rhombohedral Ni2AgAl2 (R-3m) was studied in PET-OMat-S (machine-learned potential), where its minimum optical phonon frequency ω_min at the Γ point (imaginary modes negative) equals 57.77 1/cm.
Within PBE, a 2D sheet of Sb2S3 (antimony(III) sulfide) (keeping the Sb2Se3 lattice) is found to have an ionization energy of 5.59 eV.
monoclinic CSi2O6 (C2) was studied in PBE (remark: without LO-TO splitting), where its ω_max(Γ) equals 1150 1/cm.
PtAg (R-3m) (on the lattice of PtCu) was studied in PBE, where its ⟨v_F⟩ equals 8.451 10⁵ m/s.
Within r2SCAN, orthorhombic GeSi5 (Imm2) (under +3.6% shear between [100] and [001]) is found to have an average distance from each atom to its closest neighbor of 2.347 angstrom, a minimum first-shell coordination distance d_min of Ge of 2.373 angstrom and a longest Ge bond length in the first coordination shell of 2.411 angstrom.
InAlSb2 (F-43m) was studied in PBE, where its theoretical energy band gap equals 0.67 eV.
tetragonal Ba2ScNbO6 (P4/mmm) (biaxially strained by -3% in the (001) plane) was studied in PET-OMat-S (machine-learned potential), where its cell volume per atom equals 14.0 Å^3/atom.
orthorhombic Ga2AlPAs2 (Imm2) was studied in PET-OMat-S+D3(BJ) (machine-learned potential), where its cell volume per atom equals 21.9 Å^3/atom.
Within r2SCAN+D3(BJ), trigonal WZrS3Se (P3m1) is found to have a cell volume per atom of 20.7 Å^3/atom.
rhombohedral molybdenum(IV) sulfide was studied in LDA, where its cell volume per atom equals 16.8 Å^3/atom. Experiment gives it a volume of 17.61 Å³/atom (diffraction).
IrCu3Al8 (C222) was studied in PBE, where its D(E) averaged from about 0.4 eV below to about 0.4 eV above E_F equals 0.379 states/eV per atom.
tetragonal Fe2Co3Ni3 (P4mm) was studied in SCAN (remark: doubtful: it includes the strain energy of another functional's geometry), where its formation energy per atom equals -0.10 eV/atom.
hexagonal MnCuP (P-62m) was studied in MACE-MPA-0 (machine-learned potential), where its formation energy per atom equals -0.18 eV/atom.
Within r2SCAN, orthorhombic Ta2WMoC4 (Amm2) is found to have a cell length a of 2.972 angstrom, a lattice parameter b of 5.703 angstrom, a lattice parameter c of 10.31 angstrom, a ρ_calc of 13.10 g/cm3, an average distance from each atom to its closest neighbor of 2.198 angstrom and a minimum first-shell coordination distance d_min of C of 2.184 angstrom.
Within mBJ, cubic Ti3AlN (Pm-3m) is found to have a theoretical energy band gap of 0.00 eV.
Within r2SCAN, orthorhombic Ta2CN (Imm2) (ordered Imm2 structure with 62% unlike-atom pairs) is found to have a D(E) averaged from about 0.4 eV below to about 0.4 eV above E_F of 0.498 states/eV per atom.